Simulation summary

When ScSCl (Pmmn) is calculated with rev-vdW-DF2, the cell volume per atom is 22.9 Å^3/atom. When beta-B2O3 (Cmc21) is calculated with r2SCAN+rVV10, the cell volume per atom is 7.4 Å^3/atom. When B2O3 (P3121) is measured, the volume is 9.05 Å³/atom (diffraction).